DFT results

Task: estimate the DFT-r2SCAN result for a 2D slab of ordered AlSe$_{0.5}$S$_{0.5}$.
Answer: electron affinity 3.85 eV

Q: What does revTPSS give for Cu$_3$NiPt$_2$ (#164)?
A: The density of states within about 0.2 eV of the Fermi level is 0.752 states/eV per atom, the spin polarisation near the Fermi level is -47.65 % and the largest spin moment on one atom is 0.790 μB.

Q: What does DFT-r2SCAN give for triiron silicide (#225) (P = 20 GPa)?
A: The net moment is 1.44 μB per atom.
In experiments on Fe3Si (D0_3, Fm-3m) at ambient pressure, the saturation moment per atom is 1.15 μB (polycrystal, 300 K, MPMS magnetometry).

Q: What does DFT-PBEsol give for Pb2SnTiO6 (P21/c)?
A: The shortest distance from Pb to its first shell of neighbours is 2.533 Å and the longest distance from Pb to its first shell of neighbours is 2.836 Å.

Q: What does GFN1-xTB (tight binding) give for Ge$_5$Si$_9$ (#160) (-1.5% strain applied along the [0001] axis)?
A: The energy relative to the unstrained cell is 2.097 meV/atom and the uniaxial stress, positive in tension is -1.965 GPa.

Task: estimate the vdW-DF result for GaInPdLa (#65) (remark: doubtful: it relaxed to a cell whose proportions differ from the given one's by over 8%).
Answer: density of states within about 0.2 eV of the Fermi level 0.729 states/eV per atom

Task: estimate the MACE-MPA-0 (machine-learned potential) result for B1 magnesium monosulfide.
Answer: longitudinal speed of sound in a polycrystal 7.293 km/s, transverse speed of sound in a polycrystal 4.322 km/s and elastic Debye temperature 546.5 K

Q: What does DFT-r2SCAN give for Zr$_2$Ba$_3$Te$_7$ (#139)?
A: The density is 5.436 g/cm³, the mean distance to the nearest neighbour is 3.033 Å, the lattice constant a is 5.635 Å, the lattice constant c is 28.62 Å and the mean distance from the Te site to its first shell of neighbours is 2.851 Å.

Task: estimate the DFT-PBE result for Hf4TiCN4 (R3m).
Answer: density 12.02 g/cm³, mean distance to the nearest neighbour 2.240 Å, lattice constant a 3.198 Å, lattice constant c 38.82 Å and mean distance from the Ti site to its 6 nearest neighbours 2.200 Å

Task: estimate the DFT (LDA) result for InFePBr (P4mm) (on the lattice of InScPBr).
Answer: theoretical band gap 0.00 eV

Q: What does DFT-r2SCAN give for rock-salt hafnium(IV) carbide (#225) ((001) biaxial strain, ε = -0.8%)?
A: The density of states within about 0.2 eV of the Fermi level is 0.130 states/eV per atom.

Task: estimate the DFT (LDA) result for Zn$_3$Tl$_2$N$_2$Te (#191).
Answer: density 6.579 g/cm³, mean distance to the nearest neighbour 2.286 Å, lattice constant a 6.133 Å, lattice constant c 5.893 Å and mean distance from the Tl site to its 14 nearest neighbours 3.412 Å

Task: estimate the DFT-PBE result for ordered Hf$_{0.6}$Zr$_{0.4}$N (#71) ((100) biaxial strain, ε = -2%).
Answer: volume 11.5 Å³ per atom

Q: What does DFT-r2SCAN give for Al$_5$InN$_6$ (#157)?
A: The volume is 11.1 Å³ per atom.

Q: What does DFT-r2SCAN give for AlIn$_2$As$_3$ (#6) (+2.4% strain along the [100] axis, no transverse cell relaxation)?
A: The hole mass (harmonic mean over directions) is 0.104 m_e, the energy relative to the unstrained cell is 5.227 meV/atom and the uniaxial stress, positive in tension is 2.623 GPa.

Q: What does DFT-PBE give for Pb$_4$MgSe$_3$Te$_2$ (#8) (remark: doubtful)?
A: The mean electron mass is 0.21 electron masses.

Q: What does DFT-PBE give for NbCrCN (#160) (+4.5% shear deformation between [11$\bar{2}$0] and [1$\bar{1}$00])?
A: The net moment is 0.48 μB per atom.

Task: estimate the PET-OMat-S (machine-learned potential) result for Al$_2$ScIn$_2$N$_5$ (#160).
Answer: bulk modulus 144 GPa

Task: estimate the DFT-PBE result for Nb$_2$Ta$_2$C$_2$TeS (#25) (+1% strain applied along the [010] axis).
Answer: volume 15.0 Å³ per atom

Task: estimate the DFT-PBEsol result for SrZnF4 (P4/mmm).
Answer: volume 13.0 Å³ per atom
In experiments on SrZnF4 (I41/a), the volume is 14.42 Å³/atom (diffraction).

Task: estimate the LAK result for β-indium(II) selenide (#194) (P = 1.5 GPa).
Answer: theoretical band gap 1.32 eV
In the lab, InSe (P63/mmc) shows a band gap of 1.34 eV (as the energy of the lowest free exciton, at 17 K, by optical absorption, on a single crystal).

Task: estimate the DFT-r2SCAN result for hexagonal diplatinum silicide (+3% strain applied along the [1$\bar{1}$00] axis).
Answer: density of states within about 0.2 eV of the Fermi level 0.182 states/eV per atom

Q: What does rSCAN give for Th2FeS5 (C2/c) (spins ferromagnetic)?
A: The largest spin moment on one atom is 3.445 μB.

Task: estimate the PET-OMat-S (machine-learned potential) result for TiZrSr$_2$O$_6$ (#87) (biaxially strained by +3% in the (110) plane, cell otherwise fixed).
Answer: energy relative to the unstrained cell 26.49 meV/atom and mean in-plane stress, positive in tension 9.933 GPa